DFT results

When CF4 (C2/c) is measured, the volume is 13.32 Å³/atom (diffraction). We ran r²SCAN+D3(BJ) on α-CF$_4$ and found that its volume per atom is 12.6 Å³/atom. When Ni4In3Sn3Sb2 in R3m is calculated with MACE-MPA-0 (machine-learned potential), the volume per atom is 20.7 Å³/atom. We ran r2SCAN meta-GGA on Zr2TiMg3 in P4/mmm and found that its volume per atom is 20.8 Å³/atom. When Y4S3O4 in Amm2 (at 1.5 GPa) is calculated with DFT (PBEsol), the volume per atom is 16.2 Å³/atom. When ScInS2 in R3m (at 1 GPa) is calculated with HSE06 hybrid DFT, the volume per atom is 22.3 Å³/atom. When Ir1 Ni2 Pt1 W2 in P4mm is calculated with DFT (PBEsol), the volume per atom is 13.5 Å³/atom. When Ag3 Cu4 Pt1 in Pmm2 (-0.75% biaxial strain in the (010) plane) is calculated with r2SCAN meta-GGA, the volume per atom is 14.1 Å³/atom. Measurements on Ag1 In1 Te2 (I-42d) find a volume of 33.02 Å³/atom (diffraction). When Ag1 In1 Te2 in P$\bar{4}$m2 is calculated with r2SCAN meta-GGA, the volume per atom is 34.0 Å³/atom. We ran vdW-DF2 on Ta1 V1 W2 in Fm$\bar{3}$m and found that its volume per atom is 16.8 Å³/atom. We ran HISS on Ag4 Bi3 Ca4 Sb1 in I4mm and found that its volume per atom is 26.8 Å³/atom. When Cd1 Pb3 Te4 in R$\bar{3}$m is calculated with PET-MAD-S 1.6 (machine-learned potential), the volume per atom is 33.3 Å³/atom. We ran HSE06 hybrid DFT on Fr2NiH4 in I4/mmm and found that its volume per atom is 24.6 Å³/atom.